Calculated properties

[DFT (r2SCAN)] ordered Si0.5Ge0.125Sn0.375 in Cm, #8, (001)-plane biaxial strain: -3%: D(E) averaged from about 0.2 eV below to about 0.2 eV above E_F = 0.133 states/eV per atom, E_strain = 19.06 meV/atom, average in-plane stress (tensile positive) = -3.903 GPa
[DFT (PBEsol)] KCuVN2 in P-4m2, -1% uniaxial strain along [110]: D(E) averaged from about 0.2 eV below to about 0.2 eV above E_F = 0.406 states/eV per atom, spin polarization near the Fermi level = 27.12 %, max. atomic spin moment m_s = 0.739 μB, E_strain = 1.103 meV/atom, uniaxial stress (+ tensile, − compressive) = -2.216 GPa
[DFT (r2SCAN)] K6CO in P-6m2, #187: D(E) averaged from about 0.2 eV below to about 0.2 eV above E_F = 0.467 states/eV per atom
[DFT (PBEsol)] NbCo3 in Pm-3m, #221, at the lattice parameters of NbRu3: D(E) averaged from about 0.2 eV below to about 0.2 eV above E_F = 1.016 states/eV per atom, average band velocity magnitude at E_F = 2.103 10⁵ m/s, spin polarization near the Fermi level = -86.71 %, Voigt–Reuss–Hill shear modulus = 56.57 GPa, VRH Young's modulus = 138.3 GPa, C11 = 127.5 GPa
[r2SCAN+rVV10] MoReS2Se2 in P3m1, #156: D(E) averaged from about 0.2 eV below to about 0.2 eV above E_F = 0.609 states/eV per atom
[WC] simple cubic Ge in Pm-3m: D(E) averaged from about 0.2 eV below to about 0.2 eV above E_F = 0.483 states/eV per atom, average band velocity magnitude at E_F = 14.15 10⁵ m/s
[SCAN] CoFe in Cmmm, #65, -1% [001] uniaxial strain: D(E) averaged from about 0.2 eV below to about 0.2 eV above E_F = 0.489 states/eV per atom, average band velocity magnitude at E_F = 5.718 10⁵ m/s, spin polarization near the Fermi level = -44.01 %, max. atomic spin moment m_s = 2.775 μB, E_strain = 1.491 meV/atom, uniaxial stress (+ tensile, − compressive) = -2.959 GPa [expt.: unstrained CoFe (Pm-3m): ordered moment = 2.9 μB (for Fe)]
[DFT (PBEsol)] Fe2IrPdNi4 in Pmmm: D(E) averaged from about 0.2 eV below to about 0.2 eV above E_F = 0.908 states/eV per atom, spin polarization near the Fermi level = -30.40 %, max. atomic spin moment m_s = 2.902 μB
[DFT (PBEsol)] Ru2NS in Pmm2: D(E) averaged from about 0.2 eV below to about 0.2 eV above E_F = 0.566 states/eV per atom, average band velocity magnitude at E_F = 3.478 10⁵ m/s
[DFT (LDA)] TaVS5 in Pm, #6, pressure: 9 GPa: D(E) averaged from about 0.2 eV below to about 0.2 eV above E_F = 0.533 states/eV per atom
[DFT (PBE)] FeAl in Pm-3m, +2% biaxial strain in the (001) plane: D(E) averaged from about 0.2 eV below to about 0.2 eV above E_F = 1.149 states/eV per atom, average band velocity magnitude at E_F = 2.881 10⁵ m/s, spin polarization near the Fermi level = -78.61 %, max. atomic spin moment m_s = 0.783 μB, E_strain = 6.228 meV/atom, average in-plane stress (tensile positive) = 4.036 GPa [expt.: unstrained FeAl (Pm-3m): ordered moment = 0 μB (for Fe)]
[DFT (PBE)] WTiSe4, sheet: D(E) averaged from about 0.2 eV below to about 0.2 eV above E_F = 0.494 states/eV per atom
[DFT (LDA)] ordered HfS0.5Se0.5Te in P3m1, #156 (remark: doubtful): D(E) averaged from about 0.2 eV below to about 0.2 eV above E_F = 0.297 states/eV per atom
[DFT (PBEsol)] FeNiB in Fmmm, #69, biaxially strained by -1.5% in the (100) plane, cell otherwise fixed: D(E) averaged from about 0.2 eV below to about 0.2 eV above E_F = 0.831 states/eV per atom, spin polarization near the Fermi level = -10.68 %, max. atomic spin moment m_s = 1.532 μB, E_strain = 8.696 meV/atom, average in-plane stress (tensile positive) = -10.14 GPa
[PBEsol+D3] CaIn in Pm-3m, +2% uniaxial strain along [111]: D(E) averaged from about 0.2 eV below to about 0.2 eV above E_F = 0.497 states/eV per atom, average band velocity magnitude at E_F = 8.795 10⁵ m/s
[DFT (PBE)] CoPdTe4 in P2/m: D(E) averaged from about 0.2 eV below to about 0.2 eV above E_F = 0.404 states/eV per atom
[vdW-DF-cx] Hf2TiN3 in P-3m1, #164, (0001)-plane biaxial strain: -1.5%: D(E) averaged from about 0.2 eV below to about 0.2 eV above E_F = 0.322 states/eV per atom
[DFT (r2SCAN)] HfZrNbN3 in I4mm, +2% biaxial strain in the (110) plane (remark: doubtful: the average over energy may be far from the value at the Fermi level itself, and can even change the other way): D(E) averaged from about 0.2 eV below to about 0.2 eV above E_F = 0.324 states/eV per atom
[DFT (r2SCAN)] VWGe2Si2 in Amm2: D(E) averaged from about 0.2 eV below to about 0.2 eV above E_F = 0.325 states/eV per atom
[revTPSS] CoNiSi4 in R-3m, #166, -1.5% [0001] uniaxial strain: D(E) averaged from about 0.2 eV below to about 0.2 eV above E_F = 0.174 states/eV per atom
[DFT (PBEsol)] CuGaO2 in P3m1, on the lattice of CuAlO2 (remark: doubtful): D(E) averaged from about 0.2 eV below to about 0.2 eV above E_F = 0.314 states/eV per atom
[DFT (LDA)] CuBr2 in C2/m, +1.6% biaxial strain in the (001) plane: D(E) averaged from about 0.2 eV below to about 0.2 eV above E_F = 0.663 states/eV per atom, average band velocity magnitude at E_F = 3.558 10⁵ m/s
[DFT (PBE)] CoNi2AgAl4 in P4/mmm, #123: D(E) averaged from about 0.2 eV below to about 0.2 eV above E_F = 0.504 states/eV per atom
[optB88-vdW] TaWS4 in P-6m2: D(E) averaged from about 0.2 eV below to about 0.2 eV above E_F = 0.398 states/eV per atom